Simulation summary

HfTa3In8 [I4/mmm] / PBEsol / S-wave velocity of the polycrystalline material 1.901 km/s / θ_D from the mean sound velocity 228.9 K
Pb4S3Se [Pmmm] / PET-OMat-S (machine-learned potential) / bulk modulus 49 GPa
Hf2Sn [P63/mmc] / PBEsol / second-order elastic constant C44 46.19 GPa / unscreened plasma energy averaged over polarisation directions 2.750 eV / basal-plane Drude plasma energy ħω_p 2.122 eV / Drude plasma energy ħω_p along the c axis 3.700 eV / direction-averaged ρλ 28.81 10⁻¹⁶ Ω m² / resistivity–mean free path product in the basal plane 44.95 10⁻¹⁶ Ω m²
V2CN [P-6m2] / PBEsol / bulk modulus 273 GPa
In2AlGaB2As6 [P1] / HSE06 / computed lowest direct bandgap 1.122 eV
Pb2Nb2O7 [C2/m] / r2SCAN / computed lowest direct bandgap 3.498 eV
zincblende magnesium selenide / PBEsol / VRH Poisson's ratio 0.358 / isotropic aggregate V_P 4.562 km/s / S-wave velocity of the polycrystalline material 2.146 km/s / θ_D from the mean sound velocity 242.3 K
monoclinic ZrO2 [P21/c], at 15 GPa / r2SCAN (remark: without LO-TO splitting) / maximum zone-center phonon frequency (no LO-TO splitting) 762 cm-1 [experiment: ZrO2 (monoclinic, P21/c) at ambient pressure: highest zone-centre phonon 753 cm⁻¹ (powder, Raman spectroscopy)]
LiAg4Br5 [I4/m] / r2SCAN / ρ 5.870 g cm⁻³ / nearest-neighbor distance averaged over all atoms 2.822 Å / a-axis length 9.088 Å / unit-cell parameter c 5.739 Å / mean distance between the Br site and its first-shell neighbors 2.835 Å
Au2Br3Cl [Pm], at a pressure of 4 GPa / rVV10 / volume 23.7 Å^3/atom
RbLi2BiBr3Cl3 [P1], biaxially strained by +1% in the (100) plane / evGW0@r2SCAN / computed lowest direct bandgap 6.065 eV
MgBe2P2 [P-3m1] / LDA / computed VBM–CBM gap 0.55 eV
MgHf4InN2 [P-6m2] / r2SCAN / volume 17.0 Å^3/atom
Al2H5F [C2] / r2SCAN / bulk modulus 38 GPa
Cu2In [C2/c], -1.2% biaxial strain in the (010) plane / r2SCAN+SOC / volume 14.6 Å^3/atom
Al3PSb2 [I-4m2], biaxially strained by -4.5% in the (001) plane / PET-OMAD-S (machine-learned potential) / strain energy 30.02 meV atom⁻¹ / average in-plane stress (tensile positive) -4.322 GPa